crystal & symmetry & method & volume [Å³ per atom] & experiment \\
\hline
LiH & Fm-3m & r2SCAN & 8.0 & volume 8.16 Å³/atom (diffraction) \\